DFT results

compound, symmetry, case, theory, remark, highest optical phonon frequency at Γ [cm⁻¹], observed
Ca1 Si1, Cmcm, at the lattice parameters of SrSi, PBE, without LO-TO splitting, 309, "Ca1 Si1 (Cmcm): highest zone-centre phonon 355.9 cm⁻¹ (film, micro-Raman at room temperature)"
In1 Li1 O1, P4/mmm, "(110) biaxial strain, ε = +1.5%", PBEsol, without LO-TO splitting, 369, -
SiGe, P3m1, "-1.5% uniaxial strain along [1-100], other dimensions held", Tersoff (force field), without LO-TO splitting, 509, "Si0.5Ge0.5 (diamond-type random alloy, Fd-3m): highest zone-centre phonon 490 cm⁻¹ (film, 300 K, Raman scattering)"
Nb2 S6 Sn1, P-3m1, at the lattice parameters of SnPt2S6, PBE+D3(BJ), without LO-TO splitting, 361, -
Al1 P1, P63mc, at the lattice parameters of AlAs, PBEsol, without LO-TO splitting, 377, -
Al1 In1 O3, C2/m, -, MACE-MPA-0 (machine-learned potential), without LO-TO splitting, 741, -
Mo2 Si6 V1, Fmmm, -, SevenNet-l3i5 (machine-learned potential), without LO-TO splitting, 449, -
Au1 Co3 Sn4, C2/m, -, PET-OMat-S (machine-learned potential), without LO-TO splitting, 220, -
As2 Ga2 In1 Sb1, I-4m2, strained +3.6% in shear between [110] and [001], PBEsol, without LO-TO splitting, 238, -
rock-salt VN, Fm-3m, on the lattice of VC, PBEsol, without LO-TO splitting, 349, -
P, -, isolated sheet, SevenNet-l3i5 (machine-learned potential), without LO-TO splitting, 431, -
cubic BaCl2, Fm-3m, -, PBE+D3(BJ), without LO-TO splitting, 164, -
N2 Si1 Zn1, P3m1, "biaxially strained by +2.4% in the (0001) plane, cell otherwise fixed", PBE, without LO-TO splitting, 950, -
ordered AlP0.5As0.5, P-4m2, -, PBE, without LO-TO splitting, 406, -
zincblende FeN, F-43m, "(001) biaxial strain, ε = +1.5%", PBE, without LO-TO splitting, 625, -
rocksalt ScAs, -, -, PBE, without LO-TO splitting, 233, -